DFT results

SevenNet-l3i5 (machine-learned potential) predicts that Sc2InN3 in P-3m1 (remark: without LO-TO splitting) has a top optical phonon of 619 cm⁻¹.
r²SCAN predicts that TiVGe₂Si₂ in F222, No. 22 has a theoretical band gap of 0.00 eV.
PET-OMAD-S (machine-learned potential) predicts that HgZn₂Se₃ in Immm, No. 71 (at 5 gigapascals) has a volume of 18.7 Å³ per atom.
GGA-PBE gives tetragonal PTO ([110] axis strained uniaxially by +1.5%) a volume of 14.0 Å³ per atom. Experimentally, unstrained PbTiO3 (P4mm) has a volume of 12.68 Å³/atom (298 K, diffraction).
GGA-PBE gives TiNbMo₂ in Imm2, No. 44 a density of states within about 0.2 eV of the Fermi level of 0.884 states/eV per atom.
r²SCAN predicts that Na₂TaNbSe₆ in Fm3̄m, No. 225 (at 4 gigapascals) has a lattice constant a of 9.964 Å, a density of 5.329 g/cm³, a mean distance to the nearest neighbour of 2.694 Å and a mean distance from the Na site to its 12 nearest neighbours of 3.523 Å.
r²SCAN predicts that MnPt₅Ni₆ in P4/mmm, No. 123 (biaxially strained by -1% in the (001) plane) has a net moment of 0.89 μB per atom.
GGA-PBEsol gives MgPbO₂ in P4/nmm, No. 129 ([001] axis strained uniaxially by -0.8%) (remark: without LO-TO splitting) a top optical phonon of 642 cm⁻¹.